Calculated properties

tetragonal PbTiO3 in P4mm, +1% biaxial strain in the (001) plane | PBE (remark: doubtful: it relaxed to a cell whose proportions differ from the given one's by over 8%) | volume: 14.0 Å³/atom; vs observed: unstrained PbTiO3 (P4mm): volume 12.68 Å³/atom (298 K, diffraction)
AlB5Sb6 in Amm2 | PBE+D3(BJ) | volume: 23.0 Å³/atom
MgSnZn2O4 in P-42m, +0.8% uniaxial strain along [001] | MACE-MPA-0+D3(BJ) (machine-learned potential) | volume: 13.7 Å³/atom
Cu2IrGa in Fm-3m, under an applied pressure of 15 GPa | PBEsol | volume: 12.1 Å³/atom